Calculated properties

Q: What does SCAN give for NiO (nickel oxide) (space group R-3m) (+5.4% shear, axes [11-20] and [1-100])?
A: The net magnetic moment μ is 0.00 μB per atom.

Q: What does DFT (LDA) give for Mg3SSe2 (space group P3m1) (remark: doubtful: the cell isn't fully relaxed)?
A: The harmonic mean of the directional hole effective masses is 0.516 m_e.

Q: What does GFN1-xTB (tight binding) give for zinc-blende Si0.5Sn0.5?
A: The volume per atom is 27.4 Å³ per atom.

Q: What does DFT (r2SCAN) give for MgCdZn2O4 (space group P3m1)?
A: The calculated band gap is 0.83 eV.

Task: estimate the DFT (LDA) result for Au3AgIn (space group P3m1) (-2% biaxial strain parallel to (0001)).
Answer: strain along the (0001) plane normal 2.773 %

Task: estimate the DFT-PBE result for B2 CoFe.
Answer: net magnetic moment μ 2.31 μB per atom
In experiments on CoFe (Pm-3m), the saturation moment per atom is 2.4 μB (nearly complete atomic order).

Q: What does WC give for MnFePtNi (space group Pmmm)?
A: The net magnetic moment μ is 1.75 μB per atom.

Q: What does DFT (r2SCAN) give for Cr2MoN3 (space group P-62c) (remark: doubtful)?
A: The net magnetic moment μ is 0.50 μB per atom.

Task: estimate the DFT-PBEsol result for Mo2Ni (space group Fm-3m).
Answer: near-Fermi-level density of states (DOS, window half-width ≈ 0.2 eV) 1.276 states/eV per atom

Task: estimate the DFT-PBEsol result for Ta4VC5 (space group C2/m).
Answer: near-Fermi-level density of states (DOS, window half-width ≈ 0.2 eV) 0.348 states/eV per atom

Q: What does DFT-PBE give for NaAg3Cl4 (space group P-43m)?
A: The formation energy per atom is -0.80 eV per atom.

Q: What does rev-vdW-DF2 give for MnBi2Te4 (space group R-3m) (+3% biaxial strain parallel to (0001))?
A: The maximum atom-resolved spin moment is 4.197 Bohr magnetons, the total energy per atom referenced to zero strain is 10.60 meV/atom and the avg. in-plane stress (+ = tension) is 1.769 GPa.
Experimentally, unstrained MnBi2Te4 (R-3m) has an ordered moment of 4.04 μB (for Mn, 10 K, neutron powder diffraction).

Q: What does GFN1-xTB (tight binding) give for Ti2CN (space group Pmmm) (ordered, space group P4/mmm)?
A: The ΔE vs. Pmmm order is -3.969 meV/atom.

Task: estimate the DFT-PBEsol result for TiCrC2 (space group R-3m) (+0.75% biaxial strain in the (11-20) plane).
Answer: c-axis length 14.54 angstrom, theoretical density 5.694 g/cm^3, average nearest-neighbour interatomic distance 2.060 angstrom, min. C–1NN distance 2.041 angstrom, distance from C to its farthest first-shell neighbor 2.128 angstrom and strain along the (11-20) plane normal -0.449 %

Task: estimate the DFT-PBE result for KCuWN2 (space group P-4m2).
Answer: volume per atom 17.1 Å³ per atom

Q: What does MACE-MPA-0 (machine-learned potential) give for MgHfSi2O7 (space group C2) (-3% uniaxial deformation along [010])?
A: The volume per atom is 11.7 Å³ per atom.